DFT results

Crystal & Symmetry & Theory & Average volume per atom [Å³ per atom] & experiment \\
\hline
AgCuS4 & P2/m & r2SCAN+rVV10 & 17.9 & - \\
Sc$_2$Pb & P4/nmm, tetragonal & r²SCAN & 24.4 & - \\
K$_2$LiBO$_3$ & C2, monoclinic & r²SCAN & 13.8 & volume 13.66 Å³/atom (diffraction) \\
cubic perovskite rubidium calcium hydride & - & PBE & 18.7 & volume 18.80 Å³/atom (diffraction) \\
YMnPt & Imma, orthorhombic & r²SCAN & 18.7 & - \\
NaTi$_2$VO$_6$ & C2/m, monoclinic & r2SCAN+U & 11.4 & - \\
tin monoxide & P6$_3$cm, hexagonal & optB86b-vdW & 20.0 & SnO (P4/nmm): volume 17.46 Å³/atom (diffraction) \\
BiReO$_4$ & Cmcm, orthorhombic & PBE & 13.7 & volume 13.20 Å³/atom (diffraction) \\
MoOs$_5$Si$_4$ & P4/mmm, tetragonal & r²SCAN & 13.1 & - \\
Li$_4$AuCl$_5$ & P$\bar{3}$1m, trigonal & r2SCANh & 18.2 & - \\
Fe7B3 & P63mc & r²SCAN & 9.6 & - \\
CuF2 & Pbcn & r2SCAN+D4 & 11.2 & CuF2 (P21/c): volume 11.57 Å³/atom (diffraction) \\
Mg2VN3 & Cmc21 & r²SCAN & 12.0 & - \\
MnCuGe & Cmcm, orthorhombic & r²SCAN & 13.8 & - \\
Cs6K6As2Te3 & R-3m & PBE & 50.4 & - \\
ErRhBe & Pnma, orthorhombic & PBE & 16.5 & - \\
K$_3$O(N$_3$) & P2$_1$/c, monoclinic & r2SCAN+rVV10 & 19.4 & - \\
Sr2VWO6 & I4/m & r2SCAN+rVV10 & 12.2 & - \\
MnRuSn4 & I422 & r²SCAN & 20.0 & - \\
Ca$_2$BiVO$_6$ & Cmc2$_1$, orthorhombic & PBE & 15.2 & - \\
Ru$_2$P$_2$O$_7$ & P$\bar{3}$1m, trigonal & r²SCAN & 12.5 & - \\
C$_3$HS$_5$Cl & P1, triclinic & r2SCAN+D4 & 18.4 & - \\
Pb$_2$Lu$_2$O$_7$ & Fd$\bar{3}$m, cubic & r²SCAN & 13.4 & - \\
lithium zinc arsenide & P6$_3$mc, hexagonal & r²SCAN & 16.6 & - \\
ordered InTe$_{0.5}$S$_{0.5}$ & R3m, rhombohedral & r2SCAN+rVV10 & 31.6 & - \\
LiMgZrF6 & P312 & r²SCAN & 11.5 & - \\
AgFe(CO3)2 & R-3 & r2SCANh & 10.8 & - \\
PtIn4Te2 & I4/mcm & r²SCAN & 26.4 & - \\
OsAsTe & F$\bar{4}$3m, cubic & r²SCAN & 21.8 & - \\
cesium tetrabromopalladate(II) & I4/mmm, tetragonal & r2SCAN+rVV10 & 40.8 & - \\
Tl4CdF6 & I4/mmm & HSEsol & 19.8 & - \\
Cs$_2$BaVI$_6$ & P31c, trigonal & PBE & 51.5 & - \\